First-principles data

crystal & space group & case & theory & remark & result & experiment \\
\hline
hexagonal AlFe$_{3}$Nb$_{2}$ & P6$_{3}$/mmc & - & GGA-PBEsol & - & density of states within about 0.4 eV of the Fermi energy 0.978 states/eV per atom; spin polarization ratio near the Fermi energy 13.03 %; G$_{H}$ 107.8 GPa; Young's modulus (Voigt–Reuss–Hill average) 276.2 GPa; elastic stiffness constant C$_{11}$ 399.1 GPa; elastic stiffness constant C$_{12}$ 133.5 GPa & - \\
cubic In$_{2}$Si$_{2}$O$_{7}$ (indium disilicate) & Fd$\bar{3}$m & Pb on the In site (Pb$_{\mathrm{In}}$), 1 in every 8 substituted & HSE & doubtful: a missing or small moment may come from starting with too little spin, or none & calculated maximum gap around the Fermi energy 1.833 eV; calculated E$_{LUMO}$ − E$_{HOMO}$ 0.000 eV; total spin moment m$_{s}$ of the cell 0.000 μ_B; maximum local spin moment 0.000 μ_B & - \\
SC16 gallium arsenide & - & - & r²SCAN & - & volume per atom 21 A^3/atom & GaAs (F-43m): volume = 22.59 Å³/atom (diffraction) \\
tetragonal Pb$_{2}$Lu(101) slab & I4/mmm & 7.3 Å thick & MS-B86bl & - & density of states within about 0.2 eV of the Fermi energy 0.837 states/eV per atom & - \\
trigonal IrGe$_{4}$ & P3$_{1}$21 & Sc on the Ir site (Sc$_{\mathrm{Ir}}$), 1 in every 6 substituted & HISS & - & density of states within about 0.4 eV of the Fermi energy 0.235 states/eV per atom & - \\
rhombohedral SrBa$_{3}$O$_{3}$ & R3m & - & N12 & - & compression modulus 36 GPa & - \\
Cd2Hg2Mg5ZnSe10 & Pm & - & HSE & doubtful & k at 589 nm 0.260 & - \\
cubic Re$_{7}$U$_{4}$Si$_{6}$ & Im$\bar{3}$m & neutral missing U atom (v$_{\mathrm{U}}$), 34-atom simulation cell, with respect to the elemental phases & BEEF-vdW & doubtful: it includes the strain energy of another functional's geometry & defect formation energy 4.2 eV & - \\
tetragonal Ta$_{2}$TiSi$_{2}$ & P4/mbm & Ge on the Si site (Ge$_{\mathrm{Si}}$), 1 in every 12 substituted & r²SCAN & - & density of states within about 0.4 eV of the Fermi energy 0.318 states/eV per atom & - \\
WMo2Ru3 & P-6m2 & (11-20) surface, 8.2 Å film & GAM & - & calculated E$_{gap}$ 0.0 eV & - \\
triclinic Sn$_{3}$AuSr$_{3}$ & P$\bar{1}$ & neutral missing Sn atom (v$_{\mathrm{Sn}}$) (next to 2 Sn), 28-atom simulation cell, with respect to the elemental phases & GGA-PBEsol & - & defect formation energy 1.9 eV & - \\
NaIO3 & Pnma & - & DFT-LDA & doubtful: it includes the strain energy of another functional's geometry & formation energy from the elements -1.1 eV/atom & formation enthalpy = -481.8 kJ/mol (298.15 K, National Bureau of Standards evaluation of thermochemical measurements) \\
Co2PtNi3 & Amm2 & - & r²SCAN & - & longitudinal sound speed in the polycrystalline material 5.381 km/s; aggregate shear-wave velocity V$_{S}$ 2.698 km/s; θ$_{D}$ from the mean sound velocity 398.5 K & - \\
orthorhombic Al$_{3}$PtRu$_{2}$ & Cmmm & - & GGA-PBEsol & - & density of states within about 0.4 eV of the Fermi energy 0.367 states/eV per atom & - \\
monoclinic Nb$_{3}$HfCN$_{2}$ & C2 & Mo on the Nb site (Mo$_{\mathrm{Nb}}$) (site 3 of 3), 1 in every 15 substituted & N12 & - & density of states within about 0.4 eV of the Fermi energy 0.421 states/eV per atom & - \\
SnS2 & - & O substituting for S in a sheet, 1 in 24 & r²SCAN & - & lattice parameter a 3.646 Å; out-of-plane distance between the outermost atoms 3.056 Å; mean dopant–neighbour distance over the 3 closest atoms 2.158 Å; per-atom area change ΔA/A$_{0}$ -1.238 % & - \\